First-principles data

PBEsol gives CuAu-ordered AlAs2Ga [P-4m2, tetragonal] (+1.6% uniaxial strain along [001]) a ⟨ε_⊥⟩ of -0.501 %.
PBEsol predicts that tetragonal Si4Ti2WZr [I-4m2, tetragonal] has a mean atomic volume of 16.5 Å^3/atom.
PBEsol gives wurtzite InN [P63mc, hexagonal] (-1.2% biaxial strain in the (0001) plane) an elastic stiffness coefficient c44 of 45.68 GPa, a ΔE vs. the undeformed cell of 3.826 meV per atom, a half-trace of the in-plane stress tensor (compression negative) of -3.130 GPa, a Hill-averaged Poisson ratio of 0.336, an isotropic aggregate V_P of 5.546 km/s and a transverse elastic wave velocity in the polycrystal of 2.755 km/s. In experiments on InN (P63mc), the C44 is 55 GPa (film, grazing-incidence inelastic x-ray scattering).
r2SCAN gives CsCl-type AlRh a density of electronic states g(E) within roughly 0.2 eV on either side of the Fermi level of 0.241 states/eV per atom, a Fermi-surface average of v_F of 6.108 10⁵ m/s, a free-carrier plasma energy averaged over all directions of 4.974 eV and a bulk resistivity × MFP, directional mean of 17.42 10⁻¹⁶ Ω m².
r2SCAN gives GaInN2 [R3m] an average electron effective mass of 0.08 m_e.
PW91 predicts that zinc-blende SeZn [F-43m, cubic] has an average electron effective mass of 0.09 m_e. Measurements on it find an electron mass of 0.16 m_e (zone-centre band edge, estimated for 0 K).
PBE predicts that trigonal C3Nb2Ti [P-3m1, trigonal] has a density of electronic states g(E) within roughly 0.2 eV on either side of the Fermi level of 0.336 states/eV per atom.
PET-OMat-S+D3(BJ) (machine-learned potential) predicts that Cu2InGaO4 [R-3m] has a frequency of the lowest Γ-point optical mode (negative values denote imaginary frequencies) of 37.31 1/cm.
LDA predicts that tetragonal AgTi2 [I4/mmm, tetragonal] has a density of electronic states g(E) within roughly 0.2 eV on either side of the Fermi level of 0.789 states/eV per atom and a Fermi-surface average of v_F of 3.208 10⁵ m/s.
PET-MAD-S 1.6 (machine-learned potential) gives epsilon-HfH2 [I4/mmm] (+1.6% biaxial strain in the (001) plane) (remark: doubtful: it relaxed to a cell whose proportions differ from the given one's by over 8%) a ΔE vs. the undeformed cell of 2.001 meV per atom and a half-trace of the in-plane stress tensor (compression negative) of 2.517 GPa.
PBE predicts that NbSiAs [P4/nmm] (-3.6% biaxial strain in the (001) plane) has a density of electronic states g(E) within roughly 0.2 eV on either side of the Fermi level of 0.192 states/eV per atom, a ΔE vs. the undeformed cell of 49.00 meV per atom and a half-trace of the in-plane stress tensor (compression negative) of -13.95 GPa.
PBEsol+D3 predicts that half-Heusler AsLiZn has a hole conductivity effective mass (directional harmonic mean) of 0.133 m_e.
PBEsol predicts that 2H-CSi (at 3 GPa) has a mean atomic volume of 10.3 Å^3/atom. As measured, CSi (P63mc) at ambient pressure has a volume of 10.34 Å³/atom (diffraction).
r2SCAN+D4 gives rock-salt FNa (-1% uniaxial strain along [110]) an average electron effective mass of 0.57 m_e.
PBEsol predicts that cubic AlSb [F-43m, cubic] (+3% biaxial strain in the (001) plane) has a bulk modulus B of 47 GPa. As measured, unstrained AlSb (zincblende, F-43m) has a bulk modulus of 58.2 GPa.
PBEsol predicts that cubic GeNiTi [F-43m, cubic] (on the lattice of TiPtGe) has a hole conductivity effective mass (directional harmonic mean) of 0.873 m_e and a largest single-site spin moment (m_max) of 0.000 Bohr magnetons.
PW91 predicts that cubic RbW3 [Fm-3m, cubic] has a mean atomic volume of 18.7 Å^3/atom.
PBEsol predicts that tetragonal Al2GaN4Sc [P4mm, tetragonal] has an a-axis lattice constant of 3.002 Å, a lattice constant c of 8.359 Å, a theoretical density of 4.952 g/cm³ and an average nearest-neighbour interatomic distance of 2.012 Å.
PBEsol gives rock-salt ScSe [Fm-3m, cubic] a density of electronic states g(E) within roughly 0.2 eV on either side of the Fermi level of 0.589 states/eV per atom, a Fermi-surface average of v_F of 6.707 10⁵ m/s, an isotropic shear modulus μ (Hill approximation) of 43.59 GPa, a Hill-averaged Young's modulus of 112.8 GPa, an elastic stiffness coefficient c11 of 223.6 GPa and an elastic stiffness coefficient c12 of 25.43 GPa.
optB88-vdW gives cubic Ga2IrLi [Fm-3m, cubic] (at 3 GPa) a density of electronic states g(E) within roughly 0.2 eV on either side of the Fermi level of 0.386 states/eV per atom and a Fermi-surface average of v_F of 8.202 10⁵ m/s.
rigid-ion Morse (force field) gives α-AlLiO2 [R-3m, rhombohedral] (+3.38% shear strain between [0001] and [1-100]) a ΔE vs. the undeformed cell of 2.273 meV per atom and a τ of 2.767 GPa.
LDA predicts that antiperovskite InLu3N has a density of electronic states g(E) within roughly 0.2 eV on either side of the Fermi level of 0.348 states/eV per atom.
PET-OMAD-S (machine-learned potential) gives cubic C3NTi4 [Pm-3m, cubic] a ΔH_f of -1.23 eV atom⁻¹.
LDA gives trigonal Hg2MgTe3 [P3m1, trigonal] a frequency of the lowest Γ-point optical mode (negative values denote imaginary frequencies) of 20.52 1/cm.